First-principles data

Ba2HfPbO6 (#123) / MACE-MPA-0 (machine-learned potential) (remark: without LO-TO splitting) / highest zone-center phonon frequency 645 cm⁻¹
ZnSe, +3% biaxial strain in the (111) plane / PBE (remark: without LO-TO splitting) / highest zone-center phonon frequency 191 cm⁻¹ [lab value: unstrained ZnSe (zincblende, F-43m): highest zone-centre phonon 207 cm⁻¹ (Raman scattering)]